Calculated properties

We ran HSE06 on copper(II) chloride in Pnma, no. 62 and found that its computed smallest direct band-gap energy Eg,dir is 3.02 eV.

When CuGaSi2As4 in I-42m, no. 121 is calculated with HSE06, the computed smallest direct band-gap energy Eg,dir is 0.77 eV, the density is 4.80 g/cc and the energy relative to the most stable decomposition products is 34 meV per atom.

We ran r²SCAN+rVV10 on BeGaAsTe in R3m, no. 160 and found that its computed smallest direct band-gap energy Eg,dir is 1.32 eV.

When ScHf2Pt3SnGeBi in Imm2, no. 44 is calculated with HSE06, the computed smallest direct band-gap energy Eg,dir is 0.97 eV.

Experimentally, PdO (P42/mmc) has a band gap of 1.0 eV and a density of 8.31 g/cm³. When palladinite (palladium oxide) is calculated with HSE06, the computed smallest direct band-gap energy Eg,dir is 0.97 eV and the density is 8.21 g/cc.

We ran HSE06 on AgCu2Sc3Se6 in P31m and found that its computed smallest direct band-gap energy Eg,dir is 2.34 eV.

When lead metatantalate in C2/c, no. 15 is calculated with HSE06, the computed smallest direct band-gap energy Eg,dir is 4.45 eV.

When Zn2InPN4 in Pmn21, no. 31 is calculated with HSE06, the computed smallest direct band-gap energy Eg,dir is 2.83 eV.

When LaAlTeO6 in P-6c2 is calculated with HSE06, the computed smallest direct band-gap energy Eg,dir is 5.88 eV, the computed band gap including spin-orbit coupling is 5.55 eV, the density is 5.59 g/cc and the energy relative to the most stable decomposition products is -41 meV per atom.

We ran r²SCANh on LaHfTaO6 in P312, no. 149 and found that its computed smallest direct band-gap energy Eg,dir is 5.82 eV and its density is 7.68 g/cc.

We ran HSE06 on NaLaSn2(P2S6)2 in P1, no. 1 and found that its computed smallest direct band-gap energy Eg,dir is 3.14 eV and its computed band gap including spin-orbit coupling is 2.97 eV.

We ran r2SCAN on lanthanum(III) tungstate in C2/c, no. 15 and found that its computed smallest direct band-gap energy Eg,dir is 4.36 eV.

We ran HSE06 on KInSnP2 in R3m, no. 160 and found that its computed smallest direct band-gap energy Eg,dir is 1.26 eV.

Experiment gives Sn3N4 (Fd-3m) a band gap of 1.6 eV (powder, soft X-ray absorption and emission spectroscopy). We ran HSE06 on γ-tin nitride and found that its computed smallest direct band-gap energy Eg,dir is 1.64 eV.

Measurements on MoO3 (orthorhombic alpha-MoO3, Pnma) find a smallest direct gap of 3.2 eV (nanostructure, diffuse reflectance spectroscopy). We ran r²SCAN+U on MoO3 in Pbcm and found that its computed smallest direct band-gap energy Eg,dir is 2.49 eV.

When ZnTiO3 (R-3) is measured, the band gap is 3.1 eV and the density is 5.16 g/cm³. We ran r²SCANh on LiNbO3-type ZnTiO3 in R3c and found that its computed smallest direct band-gap energy Eg,dir is 4.30 eV, its density is 5.26 g/cc and its energy relative to the most stable decomposition products is 35 meV per atom.

When InAlO3 in Pna21 is calculated with HSE06, the computed smallest direct band-gap energy Eg,dir is 4.00 eV.

When Al2CTe in I-42d, no. 122 is calculated with HSE06, the computed smallest direct band-gap energy Eg,dir is 1.37 eV, the density is 4.34 g/cc and the energy relative to the most stable decomposition products is 99 meV per atom.

In the lab, AgBiS2 (phase not stated) shows a band gap of 0.9 eV (reflectivity). When AgBiS2 in Pnma is calculated with HSE06, the computed smallest direct band-gap energy Eg,dir is 2.10 eV and the computed band gap including spin-orbit coupling is 1.55 eV.

When Rb6PtGe2O2S6 in P21/c, no. 14 is calculated with HSE06, the computed smallest direct band-gap energy Eg,dir is 3.33 eV and the computed band gap including spin-orbit coupling is 3.21 eV.

We ran HSE06 on Zn(OH)2·H2O in Cc, no. 9 and found that its computed smallest direct band-gap energy Eg,dir is 5.42 eV.

When brucite Mg(OH)2 in P-3m1 is calculated with HSE06, the computed smallest direct band-gap energy Eg,dir is 6.45 eV.

We ran HSE06 on Al6Ge5 in R-3c, no. 167 and found that its computed smallest direct band-gap energy Eg,dir is 1.12 eV.

When Bi3Fe2GaO9 in Cc, no. 9 is calculated with r²SCAN+U, the computed smallest direct band-gap energy Eg,dir is 2.66 eV and the computed band gap including spin-orbit coupling is 2.54 eV.